Simulation summary

Compound & Symmetry & System & Theory & Remark & Work function φ [eV] & expt. \\
\hline
Nb4TiN5 & I4/mmm & (110) surface, 4.4 Å film & r2SCAN & - & 2.90 & - \\
ZrMoN2 & P-6m2 & (11-20) surface, 8.9 Å film & PBE & - & 3.74 & - \\
Sn$_{3}$C$_{2}$Ge(11$\bar{2}$0) surface & P3m1 & 5.7 Å thick film & PBEsol & - & 4.18 & - \\
trigonal Te & P3121 & (0001) surface, 9.9 Å film & HSEsol & - & 4.72 & Te (hexagonal, P3121): work function = 4.95 eV \\
ZrSeTe & P3m1 & atomically thin sheet, 2-layer slab & PBE+D3(BJ) & - & 5.02 & - \\
hcp Mg(10$\bar{1}$0) surface & - & 11.0 Å thick film & PBEsol & - & 3.66 & Mg (P63/mmc): work function = 3.68 eV (polycrystal, photoelectric) \\
IrPtGeSi(010) surface & Pmn2$_{1}$ & 11.0 Å thick film & PBEsol & - & 4.84 & - \\
FePTe$_{3}$ & - & atomically thin sheet & PBEsol & doubtful & 4.62 & - \\
HfSe & P-6m2 & (11-20) surface, 3.5 Å film & rSCAN & - & 4.22 & - \\
NbSe$_{2}$ & P6$_{3}$/mmc & atomically thin sheet, 2-layer slab & LDA & - & 5.82 & NbSe2 (P63/mmc): work function = 5.9 eV \\
V$_{3}$CN$_{2}$(10$\bar{1}$0) surface & P$\bar{3}$m1 & 5.1 Å thick film & PBE & - & 4.31 & - \\
PdPb$_{2}$(101) surface & I4/mcm & 11.1 Å thick film & r2SCAN & - & 4.03 & - \\